cubic trivanadium silicide, +0.8% uniaxial strain along [111] by rMS-RPBEl => volume 12.9 Å³/atom; vs expt.: unstrained V3Si (Pm-3n): volume 13.24 Å³/atom (diffraction)
ScAgGa [No. 187] by r2SCAN => formation energy -0.48 eV/atom
Zn$_2$VO$_4$ [No. 227] by SOGGA => volume 10.5 Å³/atom
wurtzite zinc sulphide [No. 186], +0.75% uniaxial strain along [1-100] by PET-OMat-S (machine-learned potential) => strain energy 0.351 meV/atom, uniaxial tensile stress (negative in compression) 0.733 GPa
MgBeZnSe$_3$ [No. 156] by N12 => calculated lowest direct bandgap 2.165 eV
In$_5$Ga$_2$Sb$_3$As$_4$ [No. 160] by r2SCAN => minimum optical phonon frequency ω$_{min}$ at the Γ point (imaginary modes negative) 23.21 cm⁻¹
rock-salt lead(II) selenide, -2.4% biaxial strain in the (110) plane by vdW-DF2 (remark: without LO-TO splitting) => ω$_{max}$(Γ) 47 cm⁻¹; vs expt.: unstrained PbSe (NaCl type, Fm-3m): zone-centre TO phonon 44 cm⁻¹ (77 K)
HfAgGa [No. 187] by HSE06 => volume 18.1 Å³/atom
BaCaSnO4 [Cmcm], on the lattice of BaSrSnO4 by PBEsol => minimum optical phonon frequency ω$_{min}$ at the Γ point (imaginary modes negative) -162.4 cm⁻¹
BaScAgSe$_3$ [No. 63] by GAM => volume 27.5 Å³/atom
Pb$_4$CGe$_3$ [No. 156] by PET-OMAD-S (machine-learned potential) (remark: without LO-TO splitting) => ω$_{max}$(Γ) 426 cm⁻¹
Ba$_2$CuNiGe$_6$ [No. 38], at 4 GPa by HSE06 => volume 19.7 Å³/atom
tin(IV) sulfide [No. 4] by r²SCAN+SOC => volume 30.0 Å³/atom
calcium scandate [No. 11] by rigid-ion Morse (force field) => bulk elastic modulus 129 GPa
HfZr2TiO8 [P-42m], +1% biaxial strain in the (100) plane by PET-OMat-S (machine-learned potential) => strain energy 2.703 meV/atom, average in-plane stress (tensile positive) 3.847 GPa
ScSO [No. 64] by r²SCAN+rVV10 => formation energy -2.78 eV/atom